MoSi4C5 (P3m1), +2.4% uniaxial strain along [11-20] by GFN1-xTB (tight binding) -> volume 12.0 Å³ per atom
NiAs-type chromium monotelluride by DFT (PBE) -> density of states within about 0.2 eV of the Fermi level 0.719 states/eV per atom, spin polarisation near the Fermi level 38.87 %, largest spin moment on one atom 3.234 μB; vs expt.: ordered moment = 2.45 μB (NiAs type, for Cr)
Ga₂AlAs₃ (Imm2), (001) biaxial strain, ε_∥ = +2%, ε_⊥ = 0 by GLLB-SC -> hole mass (harmonic mean over directions) 0.147 m_e
LaYTi₂O₆ (P4/mmm) by DFT (PBE) -> theoretical band gap 0.00 eV
CsPt2Te3 (R-3m) by PET-OMat-S+D3(BJ) (machine-learned potential) -> lowest optical phonon at the zone centre (negative if imaginary) 36.78 cm⁻¹
Zr2HfSiO8 (Cmm2) by MACE-MPA-0 (machine-learned potential) -> shear modulus (Hill average) 102.5 GPa, Young's modulus (Hill average) 263.7 GPa, Poisson's ratio (Hill average) 0.286, longitudinal speed of sound in a polycrystal 7.479 km/s, transverse speed of sound in a polycrystal 4.097 km/s, elastic Debye temperature 598.9 K
Li₃Cu₄NbO₈ (C2/m), -1.2% [001] uniaxial strain by DFT (PBEsol) -> longest distance from O to its first shell of neighbours 2.165 Å, mean transverse strain 0.406 %
tantalum(V) oxybromide (C2/m) by r2SCAN+D3(BJ) -> formation energy -1.81 eV per atom
WMoO₆, freestanding sheet, uniaxial strain of +1.5% parallel to the shortest primitive vector by DFT (PBE) (remark: doubtful) -> ionization energy 8.09 eV
cadmium germanium arsenide (Aem2), +0.8% equibiaxial strain in (100) by DFT (PBEsol) -> energy relative to the unstrained cell 1.036 meV/atom, mean in-plane stress, positive in tension 0.875 GPa
Sn₂Si₃ (Imm2), applied [100]–[001] shear of +2.25% by DFT (PBE) -> density of states within about 0.2 eV of the Fermi level 0.075 states/eV per atom, energy relative to the unstrained cell 1.862 meV/atom, shear stress 1.003 GPa
TaZr₂TiO₈ (C2/m) by MACE-MPA-0 (machine-learned potential) -> shear modulus (Hill average) 86.05 GPa, Young's modulus (Hill average) 225.6 GPa
InAlPSb (Pmm2), -2% [001] uniaxial strain by PET-OMAD-S+D3(BJ) (machine-learned potential) -> volume 25.9 Å³ per atom
CuGaBr₄, freestanding sheet by hybrid DFT (HSE06) -> theoretical band gap 1.77 eV
InAuO (P4/mmm) by SevenNet-l3i5 (machine-learned potential) -> formation energy -0.01 eV per atom
Al2PAs (F-43m) by DFT (PBEsol) -> formation energy -0.50 eV per atom
CuSn4 (Ccce) by DFT (r2SCAN) (remark: doubtful: it includes the strain energy of another functional's geometry) -> formation energy 0.12 eV per atom
rock salt lanthanum antimonide by vdW-DF2 (remark: without LO-TO splitting) -> highest zone-center phonon 104 cm⁻¹
Mg4GeSiO8 (P3m1), +0.75% biaxial strain in the (10-10) plane by DFT (PBEsol) -> electron effective mass 0.40 electron masses
ZrSnCl₆ (P3̄1m) by DFT-LDA -> electron effective mass 2.14 electron masses
cadmium aluminate (I4̄), at 4 GPa by HSE06@PBE -> theoretical band gap 4.54 eV
TiSnS₂Se₂ (C2/m), +3% [010] uniaxial strain by PBE+D3(BJ) -> longest distance from S to its first shell of neighbours 2.618 Å, mean transverse strain -1.037 %
wurtzite gallium(III) arsenide (P6₃mc) by DFT (PBE) (remark: without LO-TO splitting) -> highest zone-center phonon 253 cm⁻¹; vs expt.: GaAs (P63mc): highest zone-centre phonon = 267 cm⁻¹ (nanostructure, Raman scattering at room temperature)
ScZn3CrO6 (R3m) by DFT (r2SCAN) -> magnetic moment 0.27 μB per atom